Simulation summary

magnesium metastannate (MgSnO3), film with its surfaces parallel to the (0001) planes, thickness ≈ 10 Å, Ca substituted for the outermost Mg
functional: revPBE+D3
ionization energy: 3.44 eV

GaAl4P2Sb3 (R3m)
functional: PBEsol
remark: doubtful: the gap is so narrow that the bands may be inverted
reciprocal of the direction-averaged inverse hole effective mass: 0.175 m_e

CdZn3S4 (P3m1)
functional: WC
theoretical largest E_g near the Fermi energy: 1.331 eV
theoretical E_LUMO − E_HOMO: 1.331 eV
expt.: Cd0.25Zn0.75S (alloy, P63mc): band gap = 3.2 eV (film, optical absorption)

B6N3As2P (P31m)
functional: mBJ
electron band mass: 0.29 m_e

orthorhombic ordered Zn0.25Cd0.25Hg0.5S0.75Se0.25 (Pmm2)
functional: PBEsol+D3(BJ)
remark: doubtful: it includes the strain energy of another functional's geometry
ΔE_f: -0.43 eV per atom

rhombohedral CHfNTi (R3m), (11-20)-oriented surface, film thickness 9.5 Å
functional: PBE
mean nearest-neighbour (NN) spacing: 2.099 Å
distance between the top and bottom atomic planes of the slab: 7.893 Å
minimum atomic pair distance r_min: 2.003 Å

monoclinic ordered Ga0.25Al0.75 (C2/m), zinc at the gallium position (Zn_Ga), 1 out of 9
functional: PBE
energy of substitution: 0.01 eV

trigonal AsSbSrZn2 (P3m1), (11-20)-oriented surface, film thickness 6.5 Å
functional: PBEsol
mean nearest-neighbour (NN) spacing: 2.637 Å
distance between the top and bottom atomic planes of the slab: 4.936 Å
minimum atomic pair distance r_min: 2.452 Å

orthorhombic GeS (Pnma), sheet, 3 layers
functional: rev-vdW-DF2
CBM depth below vacuum: 3.78 eV
expt.: GeS (Pnma): electron affinity = 4.11 eV (photoemission ionisation energy minus band gap)

tetragonal ordered NaTa0.5Nb0.5O3 (P4/m)
functional: MACE-MPA-0+D3(BJ) (machine-learned potential)
remark: doubtful: the cell and its end members may not have kept one structure
NaNbO3–NaTaO3 mixing energy (P4/mbm endmembers as reference): -1.519 meV/atom

Cu2ZnGeTe4 (I-42m), neutral Cu-on-Ge antisite, under -0.5% of biaxial strain in the (001) plane (on the ordered crystal's own axes), 32-atom cell, from the pure elements
functional: PET-OMAD-S (machine-learned potential)
E_form: 0.62 eV

rhombohedral ordered Mg0.5Cd0.25Zn0.25S (R-3m), (11-20)-oriented surface, film thickness 7.4 Å
functional: SevenNet-0 (machine-learned potential)
surface energy γ: 0.54 J/m^2

defect chalcopyrite cadmium indium selenide (I-4)
functional: PET-OMAD-S (machine-learned potential)
bulk modulus B_0: 28 GPa

L12 AuPd3 (Pm-3m), (111) surface, 11.3 Å film
functional: PBEsol
surface energy γ: 1.55 J/m^2

monoclinic selenium disulphide (SeS2) (C2)
functional: PBE+D3(BJ)
theoretical band gap E_g: 1.37 eV

tetragonal O4RuTi (I41md)
functional: PBE
remark: doubtful: it includes the strain energy of another functional's geometry
ΔE_f: -1.97 eV per atom

monoclinic CuNiS2Se2 (P2/m), (110)-oriented surface, film thickness 8.7 Å
functional: SevenNet-l3i5 (machine-learned potential)
surface energy γ: 0.13 J/m^2

trigonal ordered Si0.5Ge0.375Sn0.125 (P3m1), neutral silicon on the tin site (Si_Sn), 32-atom supercell, referenced to the pure elements
functional: PET-OMat-S (machine-learned potential)
E_form: -0.39 eV

orthorhombic ordered Ta0.75Nb0.25C (Cmmm)
functional: PBEsol
electronic density of states near the Fermi level (within about 0.4 eV): 0.323 states/eV per atom

CdCl2-type CdBr2 (R-3m), sheet, 2 layers
functional: PBE+D3(BJ)
cleaving energy: 0.21 J/m^2

tetragonal AlCoNbRu (P4mm)
functional: PBEsol
volume: 13.6 A^3/atom

trigonal ordered Cd0.5Zn0.5S (P3m1), (11-20)-oriented surface, film thickness 5.9 Å
functional: PBEsol
theoretical band gap E_g: 2.28 eV

tetragonal C3NbTa2 (I4/mmm), (001)-oriented surface, film thickness 13.5 Å
functional: PBEsol
WF: 3.72 eV

zincblende indium monoarsenide (F-43m)
functional: PBE
length of lattice vector a: 6.174 Å
ρ_calc: 5.354 g cm⁻³
mean nearest-neighbour (NN) spacing: 2.674 Å
average distance between As and its 4 nearest neighbours: 2.674 Å
expt.: a = 6.04 Å (zincblende, 293 K), density = 5.655 g/cm³ (single crystal, 293 K)